Calculated properties

crystal  symmetry  method  remark  result  observed
gallium aluminum nitride (GaAl2N3)  Cmc21  HSE  -  calculated minimum direct energy gap 4.80 eV; density 4.29 g/cc; energy relative to competing phases 2 meV per atom  GaAl2N3 (alloy, P63mc): band gap 4.87 eV (film, optical transmittance and reflectance)
In3AsS2  Pmma  r2SCANh  -  calculated minimum direct energy gap 1.31 eV; calculated E_gap with SO coupling 1.30 eV; density 4.64 g/cc  -
lead cadmium selenide (Pb3CdSe4)  R-3m  HSE  -  calculated minimum direct energy gap 0.93 eV; calculated E_gap with SO coupling 0.50 eV  -
delta-GaSe  P63mc  HSE  -  calculated minimum direct energy gap 1.86 eV; calculated E_gap with SO coupling 1.84 eV  GaSe (P63mc): band gap 3.0 eV (film, 2 layers, 77 K, scanning tunnelling spectroscopy), band gap 2.3 eV (film, 3 layers, 77 K, scanning tunnelling spectroscopy)
SiSe2  P-3m1  HSE  -  calculated minimum direct energy gap 1.78 eV  -
α-GaPO4  -  r²SCAN  -  calculated minimum direct energy gap 5.51 eV  band gap 7.1 eV
silver cadmium gallium telluride (AgCdGaTe3)  I-42d  HSE  -  calculated minimum direct energy gap 1.20 eV; calculated E_gap with SO coupling 0.96 eV  -
silver cadmium gallium selenide (AgCd2GaSe4)  I-42m  HSE  -  calculated minimum direct energy gap 1.44 eV  AgCd2GaSe4 (Pmn21): band gap 1.7 eV (293 K, optical absorption edge)
M-type TaYO4  -  HSE  -  calculated minimum direct energy gap 5.92 eV  band gap 5.0 eV (transmittance)
calcium iron oxide (Ca4Fe9O17)  P1  r2SCAN+U  -  calculated minimum direct energy gap 0.56 eV  -
BaC2O2N4·3H2O  Pnma  HSE  -  calculated minimum direct energy gap 5.96 eV  -
neodymium gallium carbide (Nd3GaC3)  P63/m  r2SCAN+D4  4f levels left out  calculated minimum direct energy gap 0.41 eV  -
tetragonal TlInSe2  I4/mcm  HSE  -  calculated minimum direct energy gap 0.42 eV; density 6.85 g/cc  smallest direct gap 1.36 eV (TlSe type, single crystal, forbidden direct transition fit, optical absorption), density 7.18 g/cm³ (tetragonal, single crystal, 293 K)
Al5C3N  P63mc  HSE  -  calculated minimum direct energy gap 2.45 eV; density 3.03 g/cc; energy relative to competing phases 54 meV per atom  density 3.039 g/cm³ (X-ray density, X-ray diffraction)
Sc4C3  I-43d  GGA-PBEsol  -  calculated minimum direct energy gap 0.19 eV  -
trigonal Mo2HfO8  P-3m1  HSE  -  calculated minimum direct energy gap 4.97 eV; density 4.27 g/cc; energy relative to competing phases -50 meV per atom  -
HfZr3O8  P-1  HSE  -  calculated minimum direct energy gap 5.34 eV  -
calcium palladium oxide (Ca2PdO3)  Immm  HSE  -  calculated minimum direct energy gap 2.35 eV  -
barium lutetium silver oxide (Ba2LuAgO4)  P4/mmm  HSE  -  calculated minimum direct energy gap 3.27 eV  -
barium vanadium oxide (BaV3O8)  P21/m  r2SCAN+U  -  calculated minimum direct energy gap 1.75 eV; calculated E_gap with SO coupling 1.72 eV  -
potassium mercury tin selenide (K2HgSnSe4)  I-42m  HSE06+D3  -  calculated minimum direct energy gap 2.58 eV; calculated E_gap with SO coupling 2.41 eV; density 5.54 g/cc; energy relative to competing phases -31 meV per atom  K2HgSnSe4 (tetragonal): band gap 2.01 eV, density 5.256 g/cm³ (calculated from X-ray cell)
W2Bi3SbO12  P1  HSE  -  calculated minimum direct energy gap 2.96 eV  -
Tm2O2CN2  P-3m1  HSE  4f levels left out  calculated minimum direct energy gap 5.27 eV; calculated E_gap with SO coupling 5.24 eV  -
Ga2Mg2Se4S  P-3m1  HSE  -  calculated minimum direct energy gap 1.63 eV  -
Rb2InGe4As7  Cm  HSE  -  calculated minimum direct energy gap 0.89 eV; calculated E_gap with SO coupling 0.84 eV  -
HfGeO4  I41/a  HSE  -  calculated minimum direct energy gap 6.36 eV; calculated E_gap with SO coupling 6.20 eV  -
Ag2HgSnSeS3  P1  HSE  -  calculated minimum direct energy gap 1.01 eV; density 5.72 g/cc; energy relative to competing phases 0 meV per atom  -
bismuth oxide (Bi2O3)  Pccn  HSE  -  calculated minimum direct energy gap 3.19 eV; calculated E_gap with SO coupling 3.11 eV; density 8.06 g/cc; energy relative to competing phases -47 meV per atom  Bi2O3 (bismite, P21/c): density 9200 kg/m³ (298 K); Bi2O3 (α, monoclinic, P21/c): band gap 2.8 eV; Bi2O3 (β, tetragonal, P-421c): band gap 2.58 eV
MgLiBN2  I-4m2  HSE  -  calculated minimum direct energy gap 4.70 eV  -
InTeS  P21/c  r2SCAN+rVV10  -  calculated minimum direct energy gap 0.65 eV  -
GaMg2PN4  Pmn21  HSE  -  calculated minimum direct energy gap 4.05 eV; calculated E_gap with SO coupling 4.05 eV  -
VMgSi2O6  C2/c  HSE  -  calculated minimum direct energy gap 3.10 eV  -